## KCu₂VSe₄ [Ama2, No. 40]
r2SCAN+rVV10 results
ρ_calc: 4.62 g/cm3
energy above the lowest-energy combination of other phases: -3 meV/atom
cohesive energy of the solid: 3.92 eV/atom

## Ca2C3 [C2/m]
r2SCAN meta-GGA results
ρ_calc: 2.65 g/cm3
cohesive energy of the solid: 5.68 eV/atom

## KMnO₂ [Cmc2₁, No. 36]
r2SCAN+U+rVV10 results
magnetic moment: 0.00 μB/atom

## LiZrCu2P2 [P-3m1], no spin
r2SCAN meta-GGA results
bulk elastic modulus: 74 GPa

## WCo₃B₂ [P6/mmm, No. 191]
DFT (PBE) results
bulk elastic modulus: 300 GPa

## YCoAl [Cmcm, No. 63]
r2SCAN meta-GGA results
magnetic moment: 0.00 μB/atom

## CaO [P6₃/mmc, No. 194]
r2SCAN meta-GGA results
V/N: 16.4 Å3/atom
experimental value: CaO (Fm-3m): volume 13.91 Å³/atom (diffraction)

## ClO₂F [P1̄, No. 2]
r2SCAN+rVV10 results
ρ_calc: 2.41 g/cm3
cohesive energy of the solid: 2.29 eV/atom

## RbNaCdSe₂ [I4̄m2, No. 119], temperature: 300
Boltzmann equation in r2SCAN+rVV10 results
average lattice thermal conductivity at room temperature from the Boltzmann transport equation with r2SCAN: 1.05 W/(m K)
lattice thermal conductivity along the least conductive direction at room temperature (BTE, r2SCAN): 0.66 W/(m K)
lattice thermal conductivity anisotropy ratio κ_max/κ_min at room temperature (BTE, r2SCAN): 1.89
r2SCAN Boltzmann-equation mean phonon linewidth relative to frequency at room temperature: 3.1 %
coherence fraction κC/(κP + κC) at room temperature from r2SCAN BTE calculations: 6 %

## RbBaCuC4 [I4mm]
HSE06 hybrid DFT results
computed band gap Eg: 3.36 eV

## KPdCrF6 [C2]
r2SCAN+U results
magnetic moment: 0.11 μB/atom

## Na₂Li₂PbO₄ [C2, No. 5]
r2SCAN meta-GGA results
V/N: 11.1 Å3/atom

## K₂PdTeO₅ [P2₁/m, No. 11]
r2SCAN meta-GGA results
formation energy per atom: -1.35 eV/atom

## YThB8 [Cmmm]
r2SCAN meta-GGA results
ρ_calc: 6.43 g/cm3
energy above the lowest-energy combination of other phases: 5 meV/atom
cohesive energy of the solid: 6.61 eV/atom
electronic density of states at the Fermi level N(EF): 0.17 per eV per atom

## NiNb3S6 [P6322]
r2SCAN meta-GGA results
ρ_calc: 5.04 g/cm3
energy above the lowest-energy combination of other phases: -17 meV/atom
cohesive energy of the solid: 5.36 eV/atom
electronic density of states at the Fermi level N(EF): 0.30 per eV per atom
experimental value: density 5.15 g/cm³ (X-ray)

## KFeF4 [Pnma]
r2SCAN+U+rVV10 results
highest magnetic moment on any atom: 4.02 μB
magnetic polarization J: 0.00 T
lowest energy among non-FM spin configurations, referenced to FM: -86 meV per magnetic atom

## VF3 [R-3c]
r2SCAN meta-GGA results
computed band gap Eg: 0.58 eV

## B₅PS₄ [P3m1, No. 156]
HSE06 hybrid DFT results
computed band gap Eg: 1.93 eV

## NaYThS₄ [I2₁2₁2₁, No. 24], without spin polarization
r2SCAN meta-GGA results
formation energy per atom: -2.15 eV/atom

## KNaTeO₃ [P6₃, No. 173]
DFT (PBE) results
computed minimum direct band gap: 4.04 eV

## Ce₂In₄GaBi [I4/mmm, No. 139]
r2SCAN meta-GGA results
ρ_calc: 8.11 g/cm3
cohesive energy of the solid: 3.36 eV/atom
electronic density of states at the Fermi level N(EF): 0.705 per eV per atom

## Fe4Co3O2 [I4/mmm]
DFT (PBE) results
highest magnetic moment on any atom: 3.28 μB
magnetic polarization J: 2.23 T
absolute value of the spin polarization at EF: 67 %
lowest energy among non-FM spin configurations, referenced to FM: 54 meV per magnetic atom

## ThI₃F [C2/m, No. 12]
rev-vdW-DF2 results
V/N: 32.5 Å3/atom

## Ca₂AlOsO₆ [P2₁/c, No. 14]
r2SCAN meta-GGA results
highest magnetic moment on any atom: 1.32 μB
magnetic polarization J: 0.00 T
lowest energy among non-FM spin configurations, referenced to FM: -51 meV per magnetic atom